{"compound": "clean (100) facet of TiN", "system": "ordered monolayer of the phosphonic acid C8H19O3P (R-PO(OH)2 → RPO3* + H2, R = octyl), surface density 3.2 molecules per nm², 2 in each cell", "method": "optB88-vdW on rev-vdW-DF2 geometries", "remark": "this kind of calculation missed its lab check; such changes were mostly too negative; noisy by about 0.05 eV", "work function shift relative to the uncoated surface [eV]": 0.78}
{"compound": "amorphous SiO2 with 4.1 OH per nm²", "system": "reaction O-H* + Ru(dmbd)(CO)3 → O-Ru(CO)3(dmbd·H)* (Ru(dmbd)(CO)3 = tricarbonyl(2,3-dimethylbutadiene)ruthenium) at a full inhibitor layer of trimethoxy(propyl)silane (bound by Si(nPr)(OMe)3 + H* → SiC5H13O2* + CH4O; 2.8 per nm²), less one molecule per cell,, 1.45 nm² cell", "method": "ωB97M-V//r2SCAN+rVV10", "remark": "not checked against measurements; an unconfirmed saddle; one patch of a glass that a learned potential made; the slab has a lower form", "ΔE_TS (vs. separated reactants) [eV]": 1.13, "energy barrier with respect to the adsorbed state [eV]": 2.06}
{"compound": "bare Cu(111)", "system": "reacted GeH2 (split into Ge (on Cu) and 2 × H (on Cu)), coverage 1.14 per nm²", "method": "r2SCAN on r2SCAN+rVV10 geometries", "remark": "other products may be lower", "work function with the adsorbate present [eV]": 4.86}
{"compound": "gas-phase reaction Al(CH3)ClI → Al(CH3)I + Cl", "method": "CCSD(T)//PBE0-D3(BJ)", "remark": "not checked against measurements", "heat of reaction, ΔH, at 298 K [kJ mol⁻¹]": 486.9}
{"compound": "Sn at the Σ11 (332)[1-10] symmetric tilt grain boundary in bcc Mo", "system": "segregation site: most open Mo, boundary area per solute atom = 0.93 nm²", "method": "r2SCAN meta-GGA", "remark": "this method missed its lab check", "energy change on moving the solute from a substitutional site in bulk Mo to the segregation site [eV]": -0.74}
{"compound": "reaction CH2NH* → CH2* + NH* on Al-terminated γ-TiAl(110)", "method": "optB88-vdW//rev-vdW-DF2", "remark": "the same calculation in rev-vdW-DF2 missed its lab check", "activation energy from the adsorbed reactant [eV]": 0.62, "transition-state energy referenced to the vapour-phase reactant [eV]": -0.99}
{"compound": "bare monoclinic HfO2(-111)", "system": "Hf atom (in Cl2Hf; bonded to 2 Cl, and to 3 O of the surface) of the adsorbed product of the step HfCl3* → HfCl2* + Cl* (earlier: HfCl4 dissociates at its bond to Cl), coverage 0.76 per nm²", "method": "r2SCAN on r2SCAN+rVV10 geometries", "remark": "the product may have lower forms", "Q_Bader of Hf (ground state) [e]": 2.48, "Bader charge of Hf with the core hole (hole charge included) [e]": 2.56, "Bader electron gain ΔN of the adsorbate in response to core ionization (overestimates the transferred charge)": 0.55}
{"compound": "water-induced Si–O bond rupture facilitated by aqueous H2SO4 in the organosilicate low-k model compound Si(OSiH3)2(CH3)-OSiH3", "system": "explicit solvation by 3 extra waters, 1 molar etchant in preassociated form, associative channel, distinct from the lowest channel identified", "method": "r2SCAN-D4/SMD//B3LYP-D4", "remark": "this method missed its lab check", "activation free energy at 25 °C (largest rise from the reactants or any earlier minimum) [kJ mol⁻¹]": 97.8}
{"compound": "gas-phase dissociative ionization e⁻ + BMeCl → BMe + Cl⁺ + 2 e⁻", "method": "r2SCAN-D4//ωB97X-D3(BJ)", "remark": "not checked against measurements", "E_th (thermochemical, 0 K) [eV]": 17.55}
{"compound": "(102)-oriented iridium monosilicide surface", "space_group": "Pnma, #62", "system": "outer planes as cut: Ir/Ir/Si/Ir at depths of 0.0/0.5/1.1/1.4 Å, axes: 5.6 × 3.3 × 6.3 Å", "method": "RPBE//rev-vdW-DF2", "remark": "not checked against measurements", "E_vac − E_F [eV]": 4.51, "measured": "IrSi (Pnma): work function 5.08 eV (photoemission in UHV)"}
{"compound": "single Li atom on freestanding pristine monolayer 1T-TiS2", "system": "as adsorbed, periodic sheet model with 48 atoms", "method": "r2SCAN+rVV10", "electron work function at the surface on the atom's side [eV]": 5.15}
{"compound": "oxygen-deficient Y-doped rutile TiO2 (2 Ti-site Y and 1 O vacancy in 8 f.u.)", "system": "pseudomorphic (110) film on IrO2, lowest-energy arrangement identified, monoclinic Cm, parent rutile axes, a ≤ b", "method": "r2SCAN+rVV10", "remark": "this method missed its lab check; the rutile cell is partly reconstructed; functionals disagree on how polar it is; for one orientation of the dopants; the cell is polar, so this may be a frozen ferroelectric's response; r2SCAN+rVV10 missed a lab check of how strain shifts anatase's soft mode; undoped rutile TiO2 comes out much too soft", "wavenumber of the soft transverse optical phonon polarised along a [cm-1]": 132, "b-axis soft-mode frequency [cm-1]": 121, "c-axis soft-mode frequency [cm-1]": 51, "relative weight of the soft mode in the phonon part of the permittivity (E ∥ a)": 0.26, "fraction of the b-axis ionic permittivity due to the soft mode": 0.15, "proportion of the ionic dielectric response along c arising from the soft phonon": 0.62}
{"compound": "amorphous In-Ga-O with In:Ga = 1:1", "system": "O atom (bonded to 1 In and 2 Ga; 2.66 Å from the defect) at interstitial H (charge -1; as a hydroxyl; nearest metals Ga at 2.4 Å, In at 2.6 Å, Ga at 2.9 Å, Ga at 3.0 Å and Ga at 3.1 Å)", "method": "HSE06 on r2SCAN geometries", "remark": "such values missed their lab check; a learned potential made the glass; metals trap two of the electrons, and in HSE06 such forms are almost never as stable as charge +1; includes a lasting rearrangement of the glass", "nuclear quadrupole coupling constant C_Q of ¹⁷O [MHz]": 4.76}
{"compound": "a-InGaZnO4 (cooling rate 3 K/ps)", "system": "O atom (bonded to 2 In and 2 Zn at 1.94 to 2.20 Å), melt-quench model no. 2, without defects", "method": "LAK on r2SCAN geometries", "remark": "such values missed their lab check; a learned potential made the glass", "nuclear quadrupole coupling constant C_Q of ¹⁷O [MHz]": -2.43}
{"compound": "Si(001)-(2×1):H with a single C atom directly beneath the reaction site", "system": "reaction Si3H8(g) + H* → SiH3* + Si2H6(g) (exchange with a surface group; the molecule's Si atom gives one of its own H atoms to the leaving group, and takes the surface's) at a surface Si atom, 2.36 nm² slab cell", "method": "ωB97M-V//r2SCAN+rVV10", "remark": "not checked against measurements", "energy of adsorption before reaction, with negative values for bound states [eV]": -0.60, "ΔE_rxn from the separated reactants to the separated products [eV]": -0.23, "E(adsorbed products) − E(separated reactants), before desorption [eV]": -0.51, "energy cost of desorbing the gaseous product from the surface [eV]": 0.28}
{"compound": "H-covered Si(001)-2×1", "system": "band of the Ge-H stretch of GeH bonded to Ge and two Si (2 modes per cell) at the reacting site before the step BH3(g) + H* → BH2* + H2(g) (at a surface Ge atom next to Ge), 2.4 nm² cell", "method": "DFT (PBEsol)", "remark": "not checked against measurements; rough, from few k-points", "infrared band strength per cell, summed over the two in-plane axes [km/mol]": 76}
{"compound": "H dissociation step SiHN(C(CH3)(NCH(CH3)2))(CH(CH3)2)(ad) → SiN(C(CH3)(NCH(CH3)2))(CH(CH3)2)(ad) + H(ad) on the Co/Si-terminated CoSi(100) slab", "method": "rev-vdW-DF2", "remark": "not checked against measurements", "reaction energy with each species adsorbed separately [eV]": 0.23}
{"compound": "the gas-phase reaction As(NMe2)3 + NH3 → As(NH2)(NMe2)2 + HNMe2", "method": "ωB97M(2)//PBE0-D3(BJ)", "remark": "not checked against measurements", "ΔrH(298 K) [kJ mol⁻¹]": 11.4}
{"compound": "amorphous In-Ga-Zn oxide (In:Ga:Zn = 3:1:1)", "system": "In atom (bonded to 6 O at 2.07 to 2.51 Å), defect-free, quenched sample 1", "method": "r2SCAN with semicore states", "remark": "such values missed their lab check, which had only other elements; a learned potential made the glass", "¹¹⁵In NQCC (C_Q) [MHz]": -327}
{"compound": "gas-phase ion-pair formation e⁻ + InH2(NMe3) → InH2⁻ + NMe3⁺ + e⁻", "method": "B2GP-PLYP-D3(BJ)//ωB97X-D3(BJ)", "remark": "not checked against measurements", "E_th (thermochemical, 0 K) [eV]": 7.21}
{"compound": "vapor-phase elimination of atomic F from TiF2(NH2) to give TiF(NH2)", "method": "PBE0-D3(BJ)//ωB97X-D3(BJ)", "remark": "not checked against measurements", "energy required to break the bond at T = 0 K [eV]": 6.37}
{"compound": "Ga2O3 (amorphous)", "system": "Ga atom (bonded to 4 O; 3.34 Å from the defect) at an O vacancy holding two H (charge +2; as one H on metal and a hydroxyl; the missing O was bonded to 3 Ga; nearest metals Ga at 1.8 Å, Ga at 1.9 Å, Ga at 2.4 Å, Ga at 3.1 Å and Ga at 3.5 Å)", "method": "r2SCAN meta-GGA", "remark": "such values missed their lab check; a learned potential made the glass", "⁷¹Ga C_Q [MHz]": -18.0, "asymmetry η_Q of the quadrupole coupling tensor": 0.63}
{"compound": "splitting of adsorbed CN into adsorbed carbon and nitrogen atoms on the (0001) surface of ruthenium already carrying 5.9 nitrogen atoms per square nanometer", "system": "simulation cell of 1.02 nm² in the surface plane", "method": "RPBE//rev-vdW-DF2", "activation energy from the adsorbed reactant [eV]": 2.36, "activation energy of the reverse reaction from the separately adsorbed products [eV]": 1.75, "TS energy shift, covered minus clean surface, gas-referenced [eV]": 1.61}
{"compound": "Si(001)-(2×1):H surface, apart from the reacting sites", "system": "reaction Si3H8(g) → Si2H5* + SiH3* (dissociative adsorption; Si2H5 goes to the Ge atom and SiH3 to the Si atom) at the two atoms of one dimer (bare Si and bare Ge), 2.36 nm² slab cell", "method": "transition-state theory on rev-vdW-DF2//r2SCAN+rVV10", "remark": "r2SCAN+rVV10 missed its lab check on barriers", "log10[k(800 °C)/s⁻¹], starting from the adsorbed state": 10.6, "log10[k(1000 °C)/s⁻¹], starting from the adsorbed state": 10.9}